DFT results

| Formula | Space group | Case | Theory | Remark | Result | experiment |
|---|---|---|---|---|---|---|
| monoclinic VPtTe$_4$ | P2/m | +1.5% uniaxial strain along [001], other dimensions held | LDA | - | density of states within about 0.2 eV of the Fermi level 0.660 states/eV per atom; spin polarisation near the Fermi level 53.83 %; largest spin moment on one atom 1.633 μB | - |
| MgZnO2 | Cm | P3m1 order | PBE | - | density 4.114 g/cm³; mean distance to the nearest neighbour 1.996 Å | - |
| α-NaFeO$_2$ | R$\bar{3}$m | - | PBEsol | not the ground state | density 4.384 g/cm³; mean distance to the nearest neighbour 2.126 Å; lattice constant a 3.005 Å; lattice constant c 16.11 Å; mean distance from the Fe site to its 6 nearest neighbours 2.050 Å | a = 3.027, c = 16.12 Å (α); NaFeO2 (phase not stated): density 4.05 g/cm³ |
| tetragonal Na$_3$AsS$_4$ | P$\bar{4}$2$_1$c | at 3 GPa | HSE06@PBE | - | calculated smallest direct gap 2.265 eV | - |
| tetragonal MoAl$_2$ | P4/mmm | -1.5% biaxial strain in the (001) plane | r2SCAN | - | volume 18.5 Å³ per atom | - |
| tetragonal V$_3$Re | P4/mmm | - | rSCAN | - | formation energy -0.30 eV per atom | - |
| C | - | 2D slab, +1.6% biaxial strain in its plane | PBEsol | - | mean distance to the nearest neighbour 1.444 Å; height between the outermost atoms 0.000 Å; shortest distance from C to its first shell of neighbours 1.444 Å; longest distance from C to its first shell of neighbours 1.444 Å | - |
| monoclinic Ta$_2$Nb$_4$C$_3$ | C2/m | C2/m order with 44% unlike pairs | SevenNet-0 (machine-learned potential) | - | formation energy -0.57 eV per atom | - |
| monoclinic ScInAl$_4$N$_6$ | Cm | - | PBE | - | lattice constant a 5.661 Å; lattice constant b 9.847 Å; lattice constant c 5.153 Å; density 4.067 g/cm³; mean distance to the nearest neighbour 1.943 Å; β of the conventional cell 90.12 ° | - |
| cubic GaAlO$_3$ | Pm$\bar{3}$m | - | MACE-MPA-0 (machine-learned potential) | - | volume 10.2 Å³ per atom | - |
| trigonal ordered CdS$_{0.75}$Se$_{0.25}$ | P3m1 | - | PBE+D3 | - | hole mass (harmonic mean over directions) 0.311 m_e | - |
| sphalerite-type CdTe | - | +0.5% uniaxial strain along [111] | bond-order (force field) | - | volume 34.2 Å³ per atom | unstrained CdTe (F-43m): volume 34.01 Å³/atom (diffraction) |